tetragonal MgHg4STe4 [I-4m2, No. 119] by r²SCAN → shear modulus (Hill average) 12.74 GPa, Young's modulus (Hill average) 34.74 GPa, elastic constant C11 67.13 GPa, elastic constant C12 24.84 GPa, elastic constant C13 36.77 GPa, elastic constant C33 50.67 GPa
tetragonal Rh2CoIn [I4/mmm, No. 139] by PBEsol → bulk modulus 199 GPa
GaAl2Se3 [C2/m] by SevenNet-0+D3(BJ) (machine-learned potential) → lowest optical phonon at the zone centre (negative if imaginary) 34.72 cm⁻¹
hexagonal ScZr8 [P6/mmm, No. 191] by r²SCAN → lattice constant a 8.708 Å, lattice constant c 3.164 Å, density 6.192 g/cm³, mean distance to the nearest neighbour 2.963 Å
trigonal Zn7BeSe7Te [P3m1, No. 156] by PBEsol → hole mass (harmonic mean over directions) 0.288 m_e
Lu2Re2C3 [C2/m] by PBEsol → calculated band gap 0.00 eV
tetragonal Ba2BiI [P4/mmm, No. 123] by HSE06 → calculated band gap 0.00 eV
trigonal In2CAt2 [P-3m1, No. 164] by WC → density of states within about 0.2 eV of the Fermi level 0.360 states/eV per atom
rhombohedral AuSbO2 [R-3m, No. 166], -1% equibiaxial strain in (0001) by AM05 → volume 17.3 Å³/atom
monoclinic lanthanum zirconate [C2/m, No. 12], +3% equibiaxial strain in (001) by MGGAC → calculated band gap 4.78 eV
C4H6N4O3Se2 [P-1], -2.4% biaxial strain in the (100) plane by rVV10 → energy relative to the unstrained cell 1.073 meV/atom, mean in-plane stress, positive in tension -0.647 GPa
orthorhombic ScPt2Pb [Cmcm, No. 63] by mBEEF (remark: doubtful: it includes the strain energy of another functional's geometry) → formation energy -0.85 eV/atom
HfZrCo2Au2Zn2 [P-4m2] by HSE06 → calculated band gap 0.00 eV
monoclinic Ge2TeS3 [C2, No. 5], uniaxial [010] strain of -0.5% by TASK → electron effective mass 0.96 m_e
ZrSnPt2Se8 [P1] by r2SCAN+rVV10 → volume 24.0 Å³/atom
tetragonal Cu3In4Sn [P4mm, No. 99] by r²SCAN (remark: doubtful) → density of states within about 0.2 eV of the Fermi level 0.323 states/eV per atom
orthorhombic Cu2SbSn [Cmmm, No. 65] by r²SCAN → density of states within about 0.2 eV of the Fermi level 0.376 states/eV per atom, mean Fermi velocity 10.68 10⁵ m/s
orthorhombic K2SiAsP [Ima2, No. 46] by PBEsol → electron effective mass 0.77 m_e
CdHg3Zn4Se8 [P3m1] by LDA (remark: doubtful: it includes the strain energy of another functional's geometry) → formation energy -0.44 eV/atom
tetragonal YHf4Mn5 [P4/mmm, No. 123] by r²SCAN (remark: doubtful: it includes the strain energy of another functional's geometry) → formation energy 0.07 eV/atom
cubic Sr3PbO4 [Pm-3m, No. 221] by r²SCAN → bulk modulus 96 GPa
orthorhombic hafnium oxide [Pbcn, No. 60] by DD-RSH-CAM → calculated band gap 7.52 eV [experiment: HfO2 (phase not stated): band gap = 5.65 eV (indirect)]
Ir2AgZn5 [I4/mmm], +0.5% uniaxial strain along [100] by PBEsol → volume 13.8 Å³/atom
Hf2Ir2Co2GaAl [P-4m2], -1.6% biaxial strain in the (001) plane by MACE-MPA-0 (machine-learned potential) → volume 14.8 Å³/atom
cubic MnCo2Al [Fm-3m, No. 225], under biaxial strain of +1.6% in the (110) plane, other dimensions fixed by v2-sregTM → density of states within about 0.2 eV of the Fermi level 0.530 states/eV per atom, mean Fermi velocity 1.663 10⁵ m/s, spin polarisation near the Fermi level 79.52 %, largest spin moment on one atom 2.643 μB
hexagonal ZrNbGaC [P-6m2, No. 187] by PBEsol → lowest optical phonon at the zone centre (negative if imaginary) 76.69 cm⁻¹
tetragonal KRbCu2C4 [P4/mmm, No. 123] by HSE06 → onset of strong absorption (10 per μm) 3.276 eV, reflectance at 589 nm 10.94 %, refractive index at 589 nm 1.988, extinction coefficient at 589 nm 0.000, refractive index at 193 nm 1.178, extinction coefficient at 193 nm 0.491
2H-BaNiO3 [P63/mmc], +2% biaxial strain in the (0001) plane, other dimensions held by HSE06 → mean distance to the nearest neighbour 2.068 Å, shortest distance from Ba to its first shell of neighbours 2.888 Å, longest distance from Ba to its first shell of neighbours 3.049 Å
tetragonal NaGaSi [P4/nmm, No. 129] by MACE-MPA-0 (machine-learned potential) → shear modulus (Hill average) 17.24 GPa, Young's modulus (Hill average) 43.45 GPa, elastic constant C11 50.14 GPa, elastic constant C12 15.87 GPa, elastic constant C13 20.09 GPa, elastic constant C33 61.71 GPa
trigonal CaMn2P2 [P-3m1, No. 164] by r²SCAN (remark: doubtful) → volume 17.7 Å³/atom
monoclinic ZrTiW2C3 [Cm, No. 8] by r²SCAN → density of states within about 0.2 eV of the Fermi level 0.384 states/eV per atom
scheelite-type LuVO4 [I41/a], +2% uniaxial strain along [110] by r²SCAN → calculated band gap 2.82 eV [experiment: unstrained LuVO4 (I41/amd): band gap = 3.87 eV (luminescence excitation spectra)]